Benchmark for NHS2O4Cl2 (P21/c)

Volume: expt.: 16.59 Å³/atom (diffraction) | calculated: r2SCAN+rVV10 15.99 Å³/atom